MACE-MPA-0 (machine-learned potential) run on Cu2V6CO (No. 123) (remark: without LO-TO splitting) finished: highest zone-center phonon frequency = 608 cm-1
SevenNet-0 (machine-learned potential) run on BiTaK2S6 (No. 123) (remark: without LO-TO splitting) finished: highest zone-center phonon frequency = 376 cm-1
PBEsol run on InGaAsSb (No. 160) (remark: without LO-TO splitting) finished: highest zone-center phonon frequency = 240 cm-1
vdW-DF run on cubic SrHfO3 (Pm-3m) (remark: without LO-TO splitting) finished: highest zone-center phonon frequency = 553 cm-1
PBEsol run on TiO2 (No. 227) (remark: without LO-TO splitting) finished: highest zone-center phonon frequency = 990 cm-1; vs experiment: TiO2 (rutile, P42/mnm): highest zone-centre phonon = 826 cm⁻¹ (B2g, highest Raman-active mode)
MACE-MPA-0+D3(BJ) (machine-learned potential) run on Hg2K2AsSb (No. 187) (remark: without LO-TO splitting) finished: highest zone-center phonon frequency = 165 cm-1
PET-OMat-S+D3(BJ) (machine-learned potential) run on GaInN2 (No. 156), +3.6% shear deformation between [0001] and [1-100] (remark: without LO-TO splitting) finished: highest zone-center phonon frequency = 641 cm-1
PBE run on GeF2 (No. 62) (remark: without LO-TO splitting) finished: highest zone-center phonon frequency = 519 cm-1
Stillinger-Weber (force field) run on Cd2SSe (No. 156) (remark: without LO-TO splitting) finished: highest zone-center phonon frequency = 363 cm-1
PET-MAD-S 1.6 (machine-learned potential) run on In6SbBi (P-6m2) (remark: without LO-TO splitting) finished: highest zone-center phonon frequency = 103 cm-1
PBEsol run on cubic TiSrO3 (No. 221) (remark: without LO-TO splitting) finished: highest zone-center phonon frequency = 533 cm-1; vs experiment: highest zone-centre phonon = 544 cm⁻¹ (cubic perovskite, single crystal, 300 K, infrared ellipsometry)
optB88-vdW run on Ca2AsBr (No. 187) (remark: without LO-TO splitting) finished: highest zone-center phonon frequency = 212 cm-1
GFN1-xTB (tight binding) run on SiSn (No. 186), ε_[1-100] = +2%, uniaxial (remark: without LO-TO splitting) finished: highest zone-center phonon frequency = 360 cm-1
GFN1-xTB (tight binding) run on Bi2Te2Se (No. 166) (remark: without LO-TO splitting) finished: highest zone-center phonon frequency = 178 cm-1; vs experiment: highest zone-centre phonon = 155 cm⁻¹ (at 10 K, by Raman scattering, on a single crystal)
MACE-MPA-0 (machine-learned potential) run on Ti2Sc2Se7 (No. 12) (remark: without LO-TO splitting) finished: highest zone-center phonon frequency = 255 cm-1
PBE run on CdMgTe2 (No. 123), ε_[001] = -1.5%, uniaxial (remark: without LO-TO splitting) finished: highest zone-center phonon frequency = 157 cm-1